First-principles data

| crystal | symmetry | case | functional | remark | mean atomic volume [Å^3/atom] | lab value |
|---|---|---|---|---|---|---|
| SrZnCdF6 | P312 | -1% biaxial strain in the (0001) plane | mBEEF | - | 16 | - |
| YInSc2N4 | P2/m, no. 10 | - | PET-OMat-S (machine-learned potential) | - | 13 | - |
| Ba3STe2 | P-3m1, no. 164 | - | PET-OMAD-S (machine-learned potential) | - | 38 | - |
| ordered Mg0.25Cd0.75O | Cmmm, no. 65 | - | PET-OMat-S (machine-learned potential) | - | 13 | - |
| omeiite (OsAs2) | - | - | r²SCAN | - | 17 | volume 16.82 Å³/atom (diffraction) |
| SnHgAg2Te4 | I-42m, no. 121 | - | vdW-DF2 | - | 39 | - |
| SnSi5C6 | P31m, no. 157 | - | PET-MAD-S 1.6 (machine-learned potential) | - | 11 | - |
| Ca2ICl3 | Cm | - | PET-MAD-S 1.6+D3(BJ) (machine-learned potential) | - | 31 | - |
| chalcopyrite CuBSe2 | - | - | r²SCAN | - | 17 | - |
| Ti2AgCuAl2 | P-6m2 | - | MACE-MPA-0 (machine-learned potential) | - | 16 | - |
| InCu | P63/mmc, no. 194 | uniaxially strained by +1.5% along [1-100] | PBEsol | - | 18 | - |
| ScLuCF2 | C2/m, no. 12 | - | rVV10 | - | 14 | - |
| Sc2Ba3O7 | I4/mmm, no. 139 | - | r2SCAN+rVV10 | - | 16 | - |
| Zr2N2Se | P63/mmc, no. 194 | at a pressure of 4 GPa | LDA | - | 14 | - |
| Ir2WSi2 | P-3m1, no. 164 | - | r²SCAN | - | 15 | - |
| ordered Hf0.25Zr0.75Pb2 | Cm, no. 8 | - | r²SCAN | - | 25 | - |
| fluorite-type CoSi2 | Fm-3m, no. 225 | - | LDA | - | 12 | volume 12.87 Å³/atom (diffraction) |
| CdBaOSe | P63mc, no. 186 | +0.75% (0001) biaxial strain | rMS-RPBEl | - | 27 | - |
| Mg3BN3 | P4/mmm, no. 123 | at a pressure of 15 GPa | r²SCAN | - | 10 | Mg3BN3 (P63/mmc) at ambient pressure: volume 12.46 Å³/atom (diffraction) |
| Al2AuNb | P4/mmm, no. 123 | -1% (100) biaxial strain | r²SCAN | - | 16 | - |
| Mo5Ti3 | C2, no. 5 | - | PET-OMAD-S (machine-learned potential) | - | 15 | - |
| TaW2TiSi4 | Pmm2, no. 25 | - | PET-OMat-S (machine-learned potential) | - | 15 | - |
| Ag2SnSSe2 | Cmc21 | - | optPBE-vdW | - | 28 | - |
| Sr2OsRuFe2Si4 | C222 | - | MACE-MPA-0 (machine-learned potential) | not the ground state | 18 | - |